Within PBEsol, Cd2InSbO2 in I4/mmm (at 7.5 GPa) is found to have a volume of 17 Å³ per atom.
Within LDA, CuPt-ordered Ga2PAs is found to have a volume of 21 Å³ per atom.
Measurements on BaTiO3 (R3m) find a volume of 12.84 Å³/atom (diffraction). Within PBE, BaTiO3 (barium titanate) in P6_3/mmc is found to have a volume of 15 Å³ per atom.
TaNb3N4 in Imm2 (-2.4% biaxial strain in the (001) plane) was studied in MACE-MPA-0 (machine-learned potential), where its volume equals 11 Å³ per atom.
Within rev-vdW-DF2, Sc2Ge2Te5 in P-3m1 (biaxial ε∥ = +2%, (0001) plane) is found to have a volume of 29 Å³ per atom.
Within PET-OMAD-S (machine-learned potential), AlGaN2 in P3m1 (P3m1 chemical order, 50% hetero-pairs) is found to have a volume of 11 Å³ per atom.
As measured, unstrained AgInTe2 (I-42d) has a volume of 33.02 Å³/atom (diffraction). Within MACE-MPA-0 (machine-learned potential), AgInTe2 in P-42_1m (biaxial ε∥ = +1.5%, (100) plane) is found to have a volume of 30 Å³ per atom.
Within SCAN, TiZrSr2O6 in P4mm is found to have a volume of 13 Å³ per atom.
PdBe5 in F-43m was studied in PBE, where its volume equals 9 Å³ per atom.
Within PET-OMat-S (machine-learned potential), ErZrC4 in Pmmm is found to have a volume of 10 Å³ per atom.
As measured, unstrained K2CO3 (P21/c) has a volume of 15.66 Å³/atom (diffraction). K2CO3 in P63/mmc (+3% uniaxial strain along [0001]) was studied in PBE, where its volume equals 18 Å³ per atom.
Zn2HgS2Se in P3m1 was studied in LDA, where its volume equals 22 Å³ per atom.